CS2TaV [Pnma, orthorhombic] by r²SCAN (remark: the magnetic order is undecided) -> magnetic moment 0.00 μ_B/atom
palladium disulfide [R-3m, rhombohedral] by HSE06 -> calculated energy gap 0.81 eV [measured: PdS2 (Pbca): band gap = 0.7 eV]
magnesium iron hexahydride [Fm-3m, cubic], temperature: 300 by r²SCAN -> c-axis lattice thermal conductivity at room temperature from the Boltzmann transport equation with r2SCAN 7.50 W/mK
LaPt4Cu [P-6m2], (21-31) surface by r²SCAN -> surface formation energy 1.64 J/m²